Computed values

ZnAl2SnSb4 (space group I-4) by HSE06 -> calculated minimum direct band gap 1.00 eV, calculated band gap with SOC 0.59 eV
normal spinel MgAl2O4, temperature: 300 by r²SCAN -> r2SCAN-BTE phonon thermal conductivity at 300 K, maximised over all directions 35.79 W m⁻¹ K⁻¹, isotopically pure average lattice thermal conductivity at 300 K (r2SCAN, BTE) 36.23 W m⁻¹ K⁻¹, τ_4ph⁻¹/τ_tot⁻¹ for heat-carrying modes (r2SCAN-BTE, T = 300 K) 2.7 %, Λ50 at 300 K (phonon BTE, r2SCAN) 87.2 nm, a-axis lattice thermal conductivity at 300 K (r2SCAN, phonon BTE) 35.79 W m⁻¹ K⁻¹, κ_lat,b (300 K, BTE, r2SCAN) 35.79 W m⁻¹ K⁻¹ [expt.: thermal conductivity 15.1 W/(m K) (spinel, ceramic)]
GeB4Se4 (space group I-4) by r2SCAN+rVV10 -> volume per atom 15.6 Å³/atom
Fe3Al2B2 (space group Cmmm) by r2SCAN+DMFT at 600 K with a fixed double counting, paramagnetic, with an assumed rate for phonons -> ρ_DMFT(600 K) 104 μΩ·cm
ThCu5Sn (space group Pnma) by r2SCAN+rVV10, from the Fermi surface -> average plasma frequency ωp 2.14 eV
VO2F (space group Cmcm) by r2SCAN+rVV10 -> volume per atom 11.6 Å³/atom
Li3BaYCd2Sb4 (space group P3m1), temperature: 300 by r²SCAN -> κL,c(300 K) from DFT (r2SCAN) + phonon BTE 1.04 W m⁻¹ K⁻¹
orthorhombic MgSiN2 (space group Pna21) by r2SCAN+rVV10 -> bulk elastic modulus 188 GPa [expt.: bulk modulus 184 GPa (powder)]